First-principles data

| compound | symmetry | theory | result | experimental value |
|---|---|---|---|---|
| K₂UPuN₄ | P2/m | r2SCAN shifted to the HSE06 gap | n(0) 2.62; ε_∞ 6.87; RI at 589 nm 3.28; Δn(λ → ∞) 0.676; optical anisotropy Δn (589 nm) 1.513; direct absorption onset at α = 1 μm⁻¹ 1.96 eV | - |
| Ba₂MgB₆O₁₂ | R3̄ | r2SCAN shifted to the HSE06 gap | n(0) 1.67; ε_∞ 2.78; RI at 589 nm 1.68; Δn(λ → ∞) 0.083; optical anisotropy Δn (589 nm) 0.086; V_d 71 | - |
| LiIn₂AsO₆ | R3 | r2SCAN shifted to the HSE06 gap | n(0) 1.91; ε_∞ 3.66; RI at 589 nm 1.95; Δn(λ → ∞) 0.035; optical anisotropy Δn (589 nm) 0.036; V_d 36 | - |
| C₈H₃₀N₄O₂₄Sc₂ | P1̄ | r2SCAN+rVV10 shifted to the HSE06 gap | n(0) 1.57; ε_∞ 2.46; RI at 589 nm 1.58; Δn(λ → ∞) 0.166; optical anisotropy Δn (589 nm) 0.177; V_d 51 | - |
| C24H30Cl2N6Pd | P-1 | r2SCAN+rVV10 shifted to the HSE06 gap | n(0) 1.73; ε_∞ 2.98; RI at 589 nm 1.76; Δn(λ → ∞) 0.132; optical anisotropy Δn (589 nm) 0.143; V_d 32 | - |
| RbTlClF | P3m1 | r2SCAN+rVV10 shifted to the HSE06 gap | n(0) 1.82; ε_∞ 3.30; RI at 589 nm 1.86; Δn(λ → ∞) 0.014; optical anisotropy Δn (589 nm) 0.011; V_d 25 | - |
| Ag₃Sn₂Ge₃P₆ | I4̄3m | r2SCAN shifted to the HSE06 gap | n(0) 4.38; ε_∞ 19.2; RI at 589 nm 4.44; direct absorption onset at α = 1 μm⁻¹ 0.53 eV; calculated optical absorption onset relative to E_g 0.03 eV; direct absorption onset at α = 10 μm⁻¹ 1.13 eV | - |
| TlAuCl₃ | C2/m | r2SCAN+rVV10 shifted to the HSE06 gap | n(0) 2.16; ε_∞ 4.66; RI at 589 nm 2.49; Δn(λ → ∞) 0.379; optical anisotropy Δn (589 nm) 0.755; direct absorption onset at α = 1 μm⁻¹ 2.14 eV | - |
| RbKZrF₆ | P3̄1c | r2SCAN shifted to the HSE06 gap | n(0) 1.39; ε_∞ 1.94; RI at 589 nm 1.40; Δn(λ → ∞) 0.016; optical anisotropy Δn (589 nm) 0.016; V_d 83 | - |
| CCTO (CaCu₃Ti₄O₁₂) | - | r2SCAN shifted to the HSE06 gap | n(0) 2.35; ε_∞ 5.53; RI at 589 nm 2.45; V_d 17; direct absorption onset at α = 1 μm⁻¹ 3.56 eV; calculated optical absorption onset relative to E_g 0.33 eV | electronic permittivity 6.5 (perovskite-derived cubic, single crystal, infrared reflectivity fit); CaCu3Ti4O12 (Im-3): refractive index 2.85 (film, at 532 nm) |
| half-Heusler YNiSb | - | r2SCAN shifted to the HSE06 gap | n(0) 3.97; ε_∞ 15.8; RI at 589 nm 4.49; direct absorption onset at α = 1 μm⁻¹ 1.50 eV; calculated optical absorption onset relative to E_g 1.06 eV; direct absorption onset at α = 10 μm⁻¹ 1.54 eV | - |
| Rb₂HfBr₅F | I4mm | r2SCAN+rVV10 shifted to the HSE06 gap | n(0) 1.79; ε_∞ 3.21; RI at 589 nm 1.83; Δn(λ → ∞) 0.060; optical anisotropy Δn (589 nm) 0.070; V_d 26 | - |
| Ba(SH)2 | Pnma | r2SCAN shifted to the HSE06 gap | n(0) 1.83; ε_∞ 3.36; RI at 589 nm 1.88; Δn(λ → ∞) 0.049; optical anisotropy Δn (589 nm) 0.052; V_d 26 | - |
| FeInGaO₄ | Imma | r2SCAN+U shifted to the HSE06 gap | n(0) 2.01; ε_∞ 4.05; RI at 589 nm 2.07; Δn(λ → ∞) 0.020; optical anisotropy Δn (589 nm) 0.020; direct absorption onset at α = 1 μm⁻¹ 3.06 eV | - |
| K₃TmF₆ | P2₁/c | r2SCAN shifted to the HSE06 gap | n(0) 1.40; ε_∞ 1.95; RI at 589 nm 1.40; Δn(λ → ∞) 0.004; optical anisotropy Δn (589 nm) 0.004; V_d 100 | - |
| C₂₄H₂₂Na₂O₁₂P₄ | P1̄ | r2SCAN+rVV10 shifted to the HSE06 gap | n(0) 1.81; ε_∞ 3.28; RI at 589 nm 1.88; Δn(λ → ∞) 0.386; optical anisotropy Δn (589 nm) 0.489; V_d 15 | - |
| La₂MnAlS₆ | P2₁/c | r2SCAN shifted to the HSE06 gap | n(0) 2.92; ε_∞ 8.52; RI at 589 nm 2.95; Δn(λ → ∞) 0.220; optical anisotropy Δn (589 nm) 0.294; direct absorption onset at α = 1 μm⁻¹ 1.37 eV | - |
| Na₄Au₂SbP | Amm2 | r2SCAN shifted to the HSE06 gap | n(0) 3.49; ε_∞ 12.2; RI at 589 nm 3.12; Δn(λ → ∞) 1.534; optical anisotropy Δn (589 nm) 2.331; direct absorption onset at α = 1 μm⁻¹ 1.05 eV | - |
| MgAlF₅ | Immm | r2SCAN shifted to the HSE06 gap | n(0) 1.36; ε_∞ 1.85; RI at 589 nm 1.36; Δn(λ → ∞) 0.012; optical anisotropy Δn (589 nm) 0.012; V_d 140 | - |
| K₃HPo | Pm3̄m | r2SCAN+rVV10 shifted to the HSE06 gap | n(0) 2.02; ε_∞ 4.10; RI at 589 nm 2.16; V_d 9.4; direct absorption onset at α = 1 μm⁻¹ 3.38 eV; calculated optical absorption onset relative to E_g 0.01 eV | - |
| C₈H₆CuN₈ | C2/c | r2SCAN+rVV10 shifted to the HSE06 gap | n(0) 1.69; ε_∞ 2.86; RI at 589 nm 1.72; Δn(λ → ∞) 0.143; optical anisotropy Δn (589 nm) 0.151; V_d 31 | - |
| C₁₂H₈CuMo₃N₄O₁₁ | P1̄ | r2SCAN+rVV10 shifted to the HSE06 gap | n(0) 1.93; ε_∞ 3.72; RI at 589 nm 1.97; Δn(λ → ∞) 0.262; optical anisotropy Δn (589 nm) 0.286; V_d 29 | - |
| AgAl₃As₂Se₂ | P4̄m2 | r2SCAN shifted to the HSE06 gap | n(0) 2.62; ε_∞ 6.86; RI at 589 nm 2.88; Δn(λ → ∞) 0.043; optical anisotropy Δn (589 nm) 0.023; direct absorption onset at α = 1 μm⁻¹ 2.16 eV | - |
| Y₃Ga₅TiO₁₄ | P321 | r2SCAN shifted to the HSE06 gap | n(0) 1.91; ε_∞ 3.65; RI at 589 nm 1.94; Δn(λ → ∞) 0.065; optical anisotropy Δn (589 nm) 0.072; V_d 40 | - |